Calculated properties

| compound | space group | system | theory | remark | result | lab value |
|---|---|---|---|---|---|---|
| rutile tin dioxide | P42/mnm | - | r²SCAN | - | lowest Γ-point phonon frequency excluding acoustic modes (imaginary reported as negative) 118.3 1/cm; Tr(κL)/3 at 300 K 45.17 W/m·K; lattice contribution to the thermal conductivity normal to the c axis at 300 K 37.86 W/m·K; κph ∥ c at 300 K 59.80 W/m·K; orientation-averaged phonon thermal conductivity at 300 K for isotopically pure material 47.83 W/m·K | thermal conductivity 30.3 W/(m K) (ceramic, 311 K, 98% SnO2, bulk density 6.62 g/cm3), thermal conductivity 55 W/(m K) (rutile, in the basal plane), thermal conductivity 51.4 W/(m K) (tetragonal, single crystal, along c, 298 K, laser flash) |
| AlLuSi | Cmcm | - | r²SCAN | - | volume 18 A^3/atom | - |
| GaMo2C | R3m | - | HSE06 | - | density of electronic states g(E) within roughly 0.2 eV on either side of the Fermi level 0.361 states/eV per atom; average band velocity magnitude at EF 5.960 10⁵ m/s | - |
| CuK2RbCsAs2 | R3m | - | SCAN+rVV10 | doubtful: it includes the strain energy of another functional's geometry | formation energy per atom -0.4 eV/atom | - |
| rhombohedral antimony telluride | R-3m | +1.6% [1-100] uniaxial strain | rVV10 | - | volume 34 A^3/atom | unstrained Sb2Te3 (R-3m): volume 31.97 Å³/atom (302 K, diffraction) |
| ordered Si0.5Sn0.5 | P63mc | biaxially strained by -1% in the (0001) plane | HSE06 | without LO-TO splitting | maximum zone-center phonon frequency (no LO-TO splitting) 364 1/cm | - |
| InAl3Sb2P2 | P3m1 | +0.5% uniaxial strain along [1-100] | HSE06 | - | strain averaged over the two transverse directions -0.120 % | - |
| Ba2LaNbO6 | C2/m | +1% uniaxial strain along [010] | r²SCAN | - | total (electronic + ionic) dielectric constant 52 | unstrained Ba2LaNbO6 (C2/m): static permittivity 45 (Hakki-Coleman resonator) |